Computed values

## Ga₂AlIn₃S₃Se₃ in Cm, nanosheet, 2-layer stack
PBE0@PBE results
calculated smallest direct gap: 2.730 eV

## HfSiO₄(010) surface in Cmmm, 13.0 Å thick layer
PBE0@PBE results
calculated smallest direct gap: 4.145 eV

## GeBiSbTe₄ in Pm, nanosheet, layer count 1
HSE06@PBE results
calculated smallest direct gap: 0.931 eV
experiment: bulk GeBiSbTe4 (trigonal, R-3m): band gap 0.2 eV

## SrCaPCl in P4/mmm, (110) surface, 12.1 Å film
HSE06 results
calculated smallest direct gap: 1.507 eV

## ZnGaInO₄(112̄0) surface in R3m, 4.9 Å thick layer
HSE06 results
calculated smallest direct gap: 2.727 eV
experiment: bulk ZnGaInO4 (R-3m): band gap 3.27 eV (powder, optical gap)

## CaLi₂GeO₄ in I4̄2m
PBE results
calculated smallest direct gap: 4.523 eV

## 2H-Si(0001) surface, H-terminated 9.5 Å slab
HSE06@PBE results
calculated smallest direct gap: 2.078 eV
experiment: bulk Si (Fd-3m): smallest direct gap 3.4 eV (300 K)

## wurtzite SiGe(112̄0) surface in P6₃mc, H-terminated 9.9 Å slab
r2SCAN results
calculated smallest direct gap: 2.111 eV